## RbLi2MnCl6 [P1]
r2SCAN+U+rVV10 results
volume: 23.6 Å³ per atom

## CrNi3Pd12 [P4/mmm]
r2SCAN results
volume: 14.2 Å³ per atom

## La3PuO6Cl3 [P21]
r2SCAN+U results
volume: 17.1 Å³ per atom

## BaRh2Ge2 [I4/mmm]
r2SCAN results
volume: 21.4 Å³ per atom

## Ba3LaInW2O12 [R3m]
r2SCAN results
volume: 13.8 Å³ per atom

## Sr2Zn3Ga4Sn [P-4m2]
r2SCAN results
volume: 21.2 Å³ per atom

## Na6(SO4)2IF [Fm-3m]
r2SCAN results
volume: 14.9 Å³ per atom

## Zr4Ag3 [I4/mmm]
r2SCAN results
volume: 20.6 Å³ per atom

## Ni5Pd4 [I4/mmm]
r2SCAN results
volume: 12.7 Å³ per atom

## Ni2GeF8 [C2/m]
r2SCAN+U results
volume: 11.1 Å³ per atom

## YPd9Bi2 [P4/mmm]
r2SCAN results
volume: 17.2 Å³ per atom

## Ra2CrUO6 [Fm-3m]
r2SCAN+U results
volume: 14.9 Å³ per atom

## HgCoV2O7 [C2]
r2SCAN+U results
volume: 13.2 Å³ per atom

## Mg2IrCu [P4/mmm]
r2SCAN results
volume: 14.9 Å³ per atom

## Ag4Br2Cl2F [C2/m]
r2SCAN+rVV10 results
volume: 21.5 Å³ per atom

## CsTa4S8 [R-3m]
r2SCAN+rVV10 results
volume: 26.6 Å³ per atom

## NiBSe3 [C2/m]
r2SCAN+rVV10 results
volume: 18.0 Å³ per atom

## KBe4(BO3)3 [P2/c]
r2SCAN results
volume: 9.1 Å³ per atom
measured: volume 9.20 Å³/atom (293 K, diffraction)

## Zr2RhIn [P4/mmm]
r2SCAN results
volume: 19.8 Å³ per atom

## La6IrIn3 [Pnnm]
r2SCAN results
volume: 31.6 Å³ per atom

## Na2MoS4 [P21/m]
r2SCAN+rVV10 results
volume: 23.7 Å³ per atom

## CsRb2LuTe3 [C2/m]
r2SCAN+rVV10 results
volume: 48.5 Å³ per atom

## ScMgPtCu [F-43m]
r2SCAN results
volume: 16.3 Å³ per atom

## MoPd6Ga [P4/mmm]
r2SCAN results
volume: 14.8 Å³ per atom

## YScAgZn [F-43m]
r2SCAN results
volume: 21.3 Å³ per atom

## WMoCr [I4mm]
r2SCAN results
volume: 14.4 Å³ per atom

## SrMg4Au5 [P4/mmm]
r2SCAN results
volume: 19.3 Å³ per atom

## Ba2PtZn2 [C2/m]
r2SCAN results
volume: 29.9 Å³ per atom

## TaAl4 [I4/m]
r2SCAN results
volume: 16.0 Å³ per atom

## CeCdV2O8 [I-4m2]
r2SCAN results
volume: 13.5 Å³ per atom

## K3AuBi2 [C2/c]
r2SCAN+rVV10 results
volume: 35.5 Å³ per atom

## V3WMn2 [P4/mmm]
r2SCAN results
volume: 13.7 Å³ per atom